rhombohedral Cr3 Cu3 Te8 (space group R-3m, rhombohedral) by r2SCAN meta-GGA -> ΔHf -0.28 eV per atom
antiperovskite Co3PdN by r2SCAN meta-GGA (remark: not an altermagnet) -> maximum spin polarization of the current over all directions 0.00 %, maximum altermagnetic spin splitting 0.00 eV, mean altermagnetic band splitting 0.000 eV
tetragonal Cd1 P4 Si2 Zn1 (space group I-4, tetragonal) by HSE06 hybrid DFT -> net magnetization 0.00 μB/atom
orthorhombic Pd1 Sn4 (space group Ccce, orthorhombic) by phonons alone in PBEsol, at 300 K -> electron mean free path λ (300 K) 8.6 nm
hexagonal Fe6 Ge6 Ti1 (space group P6/mmm, hexagonal) by r2SCAN meta-GGA -> theoretical density 7.70 g/cm^3, signed distance to the hull of all other phases (positive above) 7 meV per atom, cohesive energy Ec 4.45 eV per atom, electronic density of states at the Fermi level N(EF) 0.16 per eV per atom
hexagonal As2 Ca1 Ho1 Ni2 (space group P63/mmc, hexagonal) by r2SCAN meta-GGA -> G 48 GPa, Young's modulus 124 GPa
trigonal Ag3 O4 P1 (space group P-3m1, trigonal) by r2SCAN meta-GGA -> K0 80 GPa
MgV2O5 (space group Cmcm) by r2SCAN+DMFT at 600 K, paramagnetic -> max. long-lived local moment mz (DMFT, PM phase) 1.01 μ_B
rhombohedral Nb1 O6 Rh1 Sr2 (space group R-3, rhombohedral) by r2SCAN meta-GGA -> G 53 GPa, Young's modulus 146 GPa
zinc-blende CdSe by r2SCAN meta-GGA -> theoretical density 5.51 g/cm^3, cohesive energy Ec 2.56 eV per atom [expt.: density = 5.74 g/cm³ (zincblende, 300 K); CdSe (P63mc): cohesive energy = 484 kJ/mol (heats of formation)]
monoclinic B1 Mn1 O3 (space group C2/c, monoclinic) by HSE06 hybrid DFT -> computed Eg^dir 2.81 eV, theoretical density 4.16 g/cm^3, signed distance to the hull of all other phases (positive above) 9 meV per atom
Ti5CuSb3 (space group P63/mcm), (11-22) surface by r2SCAN meta-GGA -> E_vac − EF 3.96 eV
orthorhombic Co6 Cr1 Ga5 (space group Cmmm, orthorhombic) by r2SCAN meta-GGA -> maximum local magnetic moment 2.28 μ_B, spontaneous magnetization 0.00 T, absolute value of the spin polarization at EF 0.00 %, energy advantage of parallel spin alignment over the best alternative arrangement -9 meV per magnetic atom
Tl2Sr(CO3)2 (space group R-3m) by r2SCAN meta-GGA -> net magnetization 0.00 μB/atom
Ni2HfGa (space group Fm-3m) by r2SCAN meta-GGA -> volume per atom 13.6 Å³/atom [expt.: volume = 13.81 Å³/atom (diffraction)]
HfTiP (space group Pnma) by r2SCAN meta-GGA -> ΔHf -1.21 eV per atom
CdBe2Se3 (space group Fdd2) by r2SCAN+rVV10 -> volume per atom 20.3 Å³/atom
monoclinic S1 Te1 V1 (space group C2/m, monoclinic), spin polarization neglected by r2SCAN+rVV10 -> volume per atom 20.5 Å³/atom
orthorhombic Mg2 N3 P1 (space group Cmc21, orthorhombic) by derived from diffusion Monte Carlo on cohesion (with LDA's fixed nodes) and from the RPA on formation and cohesion (on r2SCAN's orbitals) -> RPA underestimation of the cohesive energy 0.15 eV per atom
orthorhombic Dy3 Ga3 Ni2 (space group Cmcm, orthorhombic) by r2SCAN meta-GGA -> ΔHf -0.67 eV per atom
Suzuki-type Na6MgCl8 by r2SCAN meta-GGA -> computed energy gap 6.08 eV
monoclinic C2 Hf1 Nb2 (space group C2/c, monoclinic) by r2SCAN meta-GGA -> net magnetization 0.00 μB/atom
GeV3O9 (space group Cc) by r2SCAN+U -> ΔHf -2.19 eV per atom
monoclinic C4 Rh1 Sc3 (space group C2/m, monoclinic), (010) face by r2SCAN meta-GGA -> surface energy per unit area 1.93 J m-2